Simulation summary

compound	space group	case	functional	remark	result	lab value
Sn<sub>2</sub>PtS<sub>4</sub>Se<sub>2</sub>	-	nanosheet, -1.6% biaxial strain in its plane	HSE06@PBE	-	electron affinity 4.61 eV	-
ordered In<sub>0.75</sub>Ga<sub>0.25</sub>N	Pm, #6	-	LDA	-	volume 14.2 Å³/atom	-
ordered GaTe0.25Se0.25S0.5	P3m1	under uniaxial strain of -1% in the [1-100] direction	PBE+D3(BJ)	-	volume 24.2 Å³/atom	-
SnCd<sub>3</sub>Zn<sub>3</sub>Se<sub>7</sub>	R3m, #160	-	PBEsol	-	volume 26.4 Å³/atom	-
GeSi5	P-3m1	-	GFN1-xTB (tight binding)	-	lowest optical phonon at the zone centre (negative if imaginary) 47.72 cm⁻¹	-
Cs<sub>2</sub>PbSnCl<sub>6</sub>	P4/m, #83	-2% uniaxial strain along [110]	r2SCAN	-	calculated band gap 1.63 eV	-
Ca<sub>2</sub>TaTiO<sub>6</sub>	Fm-3m, #225	-	PBEsol	-	energy of formation -3.09 eV/atom	-
titanium nitride	-	-	WC	-	bulk modulus 300 GPa	bulk modulus 292 GPa
Sr<sub>3</sub>Ga	Fm-3m, #225	-	PBEsol	-	energy of formation -0.01 eV/atom	-
Sr2RuSnO6	I4/m, no. 87	-	LAK	-	calculated band gap 0.32 eV	-
silica	P6<sub>2</sub>22, #180	+1.2% biaxial strain in the (0001) plane	PBE	-	energy relative to the unstrained cell 1.748 meV/atom; mean in-plane stress, positive in tension 1.754 GPa	-
In<sub>5</sub>Bi<sub>3</sub>	I4/mcm, #140	-0.75% uniaxial strain along [110]	PBE	-	mean transverse strain 0.318 %	-
Sr<sub>2</sub>TiRuO<sub>6</sub>	P4/mbm, #127	-	MACE-MPA-0 (machine-learned potential)	-	shear modulus (Hill average) 66.24 GPa; Young's modulus (Hill average) 174.6 GPa; highest zone-centre vibration of the computed cell 763.9 cm⁻¹; energy relative to the I4/m order 5.654 meV/atom	-
indium monoselenide	R3m, #160	-0.75% biaxial strain in the (0001) plane	B3LYP	-	calculated smallest direct gap 1.405 eV	unstrained InSe (rhombohedral, R3m): smallest direct gap 1.35 eV
GaSiGe<sub>2</sub>	P1, #1	P1 order with 50% unlike pairs	PBE	doubtful	density of states within about 0.4 eV of the Fermi level 0.338 states/eV per atom	-
ordered Sn<sub>0.25</sub>Ge<sub>0.75</sub>O	Cmmm, #65	-	PBE	-	density 5.844 g/cm³; mean distance to the nearest neighbour 2.392 Å; lattice constant a 6.886 Å; lattice constant b 9.693 Å; lattice constant c 3.411 Å; mean distance from the O site to its 6 nearest neighbours 2.424 Å	-
ScCuCr2S4	P4/mmm	-	r2SCAN	-	largest spin moment on one atom 1.743 μB	-
Li<sub>4</sub>Co<sub>3</sub>NiO<sub>8</sub>	R-3m, #166	-	LDA	-	density of states within about 0.4 eV of the Fermi level 0.245 states/eV per atom; spin polarisation near the Fermi level 49.38 %; largest spin moment on one atom 0.782 μB	-
CaCr<sub>4</sub>S<sub>8</sub>	R-3m, #166	spins ferromagnetic	HSEsol	-	net moment 0.80 μB/atom	-
ordered CdS<sub>0.5</sub>Se<sub>0.5</sub>	-	nanosheet	PBEsol	-	lowest optical phonon at the zone centre (negative if imaginary) 53.83 cm⁻¹	-
NaCl-type sodium iodide	-	-	r²SCAN+D4	-	volume 32.9 Å³/atom	volume 33.90 Å³/atom (diffraction)
sodium ferrite	C2/m, #12	-	PBEsol	-	energy of formation -1.43 eV/atom	NaFeO2 (phase not stated): formation enthalpy -706.1 kJ/mol (298.15 K)
ordered Sn<sub>1.5</sub>Ge<sub>1.5</sub>N<sub>4</sub>	P-6, #174	+2% uniaxial strain along [1-100], other dimensions held	PBEsol	-	energy relative to the unstrained cell 2.678 meV/atom; uniaxial stress, positive in tension 3.330 GPa	-
Mg3ZnO4	Imm2	+2% uniaxial strain along [100], other dimensions held	rigid-ion Morse (force field)	-	energy relative to the unstrained cell 2.418 meV/atom; uniaxial stress, positive in tension 3.414 GPa	-